Formula; Space group; Method; Remark; Result; measured
monoclinic Cl7ReRu; C2; r2SCAN+rVV10; -; enthalpy of formation -0.85 eV atom⁻¹; -
orthorhombic MnO2; Pbca; r2SCAN+U, quasi-harmonic to first order; -; "orientation-averaged CLTE at room temperature calculated with r²SCAN+U 5.0 ppm/K; average linear CTE (300–1000 K, r2SCAN+U) 6.7 ppm/K; thermodynamic Grüneisen parameter at room temperature from r2SCAN with a Hubbard U correction 1.02; product of volumetric thermal expansion coefficient and isothermal bulk modulus at room temperature (r2SCAN+U) 3.04 MPa/K"; MnO2 (P42/mnm): linear thermal expansion coefficient = 8.53 10⁻⁶/K (powder, 298 to 673 K, high-temperature in situ X-ray diffraction in air)
ScCuAl; Cmcm; r2SCAN; -; cell volume per atom 16.2 A^3/atom; -
brownmillerite-type Fe2O5Sr2; Ima2; r2SCAN; -; "maximum magnetic moment on an individual atom 3.76 μB; saturation magnetic polarisation J_s 0.00 T; FM stabilisation energy against the most favourable competing order -300 meV per magnetic atom"; Fe2O5Sr2 (Pnma): ordered moment = 4.5 μB (for Fe, 77 K)
Er2NiGe6; Amm2; r2SCAN; 4f levels left out; computed bandgap energy 0.00 eV; -
orthorhombic AuIK2O; Imma; PBE; -; magnetic moment 0.00 μ_B/atom; -
rhombohedral CaEuO2; R-3m; r2SCAN+U; -; "E(trivalent) − E(divalent) 1.02 eV per ion; volume reduction of the trivalent state relative to the divalent state 6.3 %"; -
rhombohedral KS2Sm; R-3m; r2SCAN; -; enthalpy of formation -2.17 eV atom⁻¹; -
tetragonal Cs2F5Tl; P4/mmm; G0W0 from r2SCAN (with r2SCAN's spin-orbit coupling added); -; "computed minimum direct band gap (G0W0+SOC) 6.82 eV; computed G0W0+SOC direct–fundamental gap difference 0.01 eV"; -
BaCrPa2N5; Immm; r2SCAN; -; "maximum magnetic moment on an individual atom 2.05 μB; saturation magnetic polarisation J_s 0.00 T; FM stabilisation energy against the most favourable competing order -196 meV per magnetic atom"; -
cubic RbSr2Tl; Fm-3m; r2SCAN; -; enthalpy of formation -0.12 eV atom⁻¹; -
TiOBr; Pmmn; r2SCAN+U+rVV10; -; magnetic moment 0.00 μ_B/atom; -